trigonal Ge1 Pb1 Sn2 [P3m1]
functional: PET-MAD-S 1.6 (machine-learned potential)
bulk modulus B: 42 GPa

Ag1 Bi1 Cl4, 2D slab
functional: hybrid DFT (HSE06)
ionization potential (IP): 7.24 eV

trigonal Al2 N1 P1 [P3m1]
functional: DFT (LDA)
remark: doubtful
Hill-averaged shear modulus G$_{H}$: 42.41 GPa
polycrystalline Young's modulus (Hill): 113.6 GPa
elastic stiffness c11: 159.7 GPa
elastic stiffness c12: 105.1 GPa
elastic stiffness c13: 75.47 GPa
elastic stiffness c33: 235.6 GPa

cubic O3 Sn1 Zr1 [Pm$\bar{3}$m], started as Pm-3m
functional: DFT (r2SCAN)
average volume per atom: 14.3 A^3/atom

SnGe4SiN8 [C2/m], +1.2% biaxial strain in the (010) plane
functional: HSE06@PBE
theoretical lowest direct band-gap energy E$_{dir}$: 2.074 eV

NbSe2, sheet
functional: DFT (r2SCAN)
remark: without LO-TO splitting
highest-frequency Γ mode without LO–TO splitting: 295 1/cm

monoclinic ordered MoSe$_{0.75}$Te$_{1.25}$ [Pm]
functional: rev-vdW-DF2
remark: doubtful
electron effective mass: 0.52 m₀

trigonal Co8 Nb1 Ti1 W2 [P3m1]
functional: PET-OMat-S (machine-learned potential)
elastic stiffness c44: 73.55 GPa
ν (Hill average): 0.298
v$_{L}$ (polycrystal): 5.540 km/s
v$_{t}$ (polycrystal): 2.972 km/s
Debye temperature Θ$_{D}$ from the average sound velocity: 429.0 K

rhombohedral Co3 Pd1 Si4 [R3], at 4 GPa
functional: DFT (PBEsol)
unit-cell parameter a: 6.287 angstrom
lattice parameter c: 7.832 angstrom
density ρ: 7.350 g/cm³
mean nearest-neighbour distance: 2.321 angstrom

monoclinic Al2 B3 Ga1 N6 [Cm], -0.75% uniaxial strain along [010]
functional: vdW-DF-C09
elastic strain energy: 0.981 meV per atom
uniaxial stress (tension positive): -4.686 GPa

InAlPSb [Pmm2], -3% uniaxial strain along [001]
functional: PET-OMAD-S+D3(BJ) (machine-learned potential)
softest optical mode frequency at q = 0 (negative if unstable): 54.11 1/cm

tetragonal ordered Zr$_{0.5}$Ti$_{0.5}$O$_{2}$ [P$\bar{4}$m2], at 2 GPa
functional: RPBE
remark: doubtful
electron effective mass: 1.04 m₀

rhombohedral ordered Ge$_{0.2}$Si$_{0.8}$ [R3m]
functional: GFN1-xTB (tight binding)
average volume per atom: 22.4 A^3/atom

rhombohedral Fe1 La2 O6 Ti1 [R$\bar{3}$], -1% biaxial strain in the (0001) plane
functional: SevenNet-l3i5 (machine-learned potential)
elastic strain energy: 1.949 meV per atom
average in-plane normal stress (+ tensile, − compressive): -2.471 GPa

trigonal C3 Ge3 Si5 Zr1 [P3m1]
functional: PET-OMat-S (machine-learned potential)
average volume per atom: 16.6 A^3/atom

WMo4As3P2 [Cm], +2% biaxial strain in the (010) plane
functional: DFT (PBE)
unit-cell parameter a: 14.66 angstrom
length of lattice vector b: 3.253 angstrom
lattice parameter c: 6.762 angstrom
density ρ: 8.846 g/cm³
mean nearest-neighbour distance: 2.507 angstrom
minimum first-shell distance around Mo: 2.484 angstrom

tetragonal La1 Mn1 Ru1 Si2 [I$\bar{4}$m2], -1.5% uniaxial strain along [100]
functional: DFT (PBEsol)
DOS within ~0.2 eV of E$_{F}$: 0.482 states/eV per atom
spin polarisation in the vicinity of the Fermi level: -0.22 %
largest local spin magnetic moment μ$_{spin}$: 2.457 μB
elastic strain energy: 1.925 meV per atom
uniaxial stress (tension positive): -2.371 GPa

calcite-type AlBO$_{3}$ [R$\bar{3}$c]
functional: HSEsol
theoretical lowest direct band-gap energy E$_{dir}$: 7.932 eV

h-BN [P63/mmc], started as P63/mmc
functional: HSE06@PBE
theoretical bandgap energy: 4.81 eV
experiment: optical gap 5.96 eV (luminescence excitation)

Mo2CoS4 [C2/m], +1% biaxial strain in the (010) plane
functional: DFT (PBE)
unit-cell parameter a: 12.51 angstrom
length of lattice vector b: 3.184 angstrom
lattice parameter c: 5.979 angstrom
density ρ: 5.820 g/cm³
mean nearest-neighbour distance: 2.344 angstrom
minimum first-shell distance around Co: 2.331 angstrom
experiment: Mo2CoS4 (C2/m): a = 13.091, b = 3.277, c = 5.897 Å (diffraction, on the paper's own axes)

rhombohedral ordered Mg$_{0.125}$Zn$_{0.875}$O [R3m], -1% biaxial strain in the (10-10) plane
functional: DFT (LDA)
electron effective mass: 0.14 m₀

tetragonal Au1 In1 [P4/mmm], +2% uniaxial strain along [001]
functional: revPBE+D3(BJ)
average volume per atom: 20.0 A^3/atom

cubic Ge3 N4 [I$\bar{4}$3d]
functional: PBE0@PBE
theoretical bandgap energy: 4.19 eV

CdMgGa4O8 [F-43m], -2% biaxial strain in the (001) plane
functional: PBE+D3
remark: doubtful
directionally averaged hole effective mass (harmonic mean): 1.083 m₀